C₄F₁₂P₂ (P1̄) (pressure: 0.5 GPa) was studied in HSE06+D3(BJ), where its calculated bandgap energy equals 5.2 eV.

ZnCN₂ (C2/m) was studied in GW (G₀W₀@PBE), where its calculated bandgap energy equals 3.7 eV. Experiment gives ZnCN2 (I-42d) a band gap of 4.32 eV (indirect gap).